Computed values

Formula  Space group  Case  Method  Result  measured
ZrTiO4  P2/c  (001) facet, t_film = 10.3 Å  PBE  calculated smallest direct gap 2.324 eV  bulk ZrTiO4 (alloy, Pbcn): band gap 3.65 eV (diffuse reflectance at room temperature)
Rb2In2Br3F3  R3m  -  LDA  volume 24.9 Å³/atom  -
BaCeO2F2  R3m  (11-20) facet, t_film = 4.1 Å  PBE+U  ionization energy 5.12 eV  -
Ni2Cu3  -  thin film exposing the (001) face, ≈13-Å-thick layer, film plane {110} in the underlying cubic frame, outermost Ni exchanged for Co  PBE  work function 4.37 eV  -
WMoSSe3  P3m1  neutral S-on-W antisite, 24-atom cell  PBE+D3(BJ)  mean outward shift of the defect site's first shell of neighbours 0.066 Å; largest shift of a host atom 0.135 Å  -
In2TeS  Pmn21  (100) facet, t_film = 8.4 Å  PBE  ionization energy 5.30 eV  -
Al3PAsSb  P3m1  (11-20) facet, t_film = 8.2 Å  PBE+D3(BJ)  surface energy 0.81 J/m2  -
Mg2InB6  Cmmm  -  PBEsol  volume 10.0 Å³/atom  -
1T-SnSe2  -  -  LDA  calculated gap between filled and empty levels 0.182 eV  -
rutile VO2  P42/mnm  -  PBEsol  density of states within about 0.2 eV of the Fermi level 0.502 states/eV per atom; spin polarisation near the Fermi level 83.37 %; largest spin moment on one atom 0.802 μB  -
BiSbSe3  R3m  freestanding sheet, thickness of 3 layers  PBE+D3(BJ)  cleavage energy 0.42 J/m2  -
InGa5As6  Cm  -  PBE0@PBE  calculated band gap 1.50 eV  -
PdNiGe2  Pmn21  (100) facet, t_film = 3.5 Å  r²SCAN  work function 4.98 eV  -
Ca2SnO4  Pbam  (010) facet, t_film = 9.7 Å  rigid-ion Morse (force field)  surface energy 1.49 J/m2  -
K2TeO3  P-3  -  r²SCAN  energy of formation -1.68 eV/atom  -
KCl  -  neutral Cl vacancy, 32-atom supercell  PBE  net spin moment of the cell 1 μB; largest spin moment on one atom 0.010 μB  -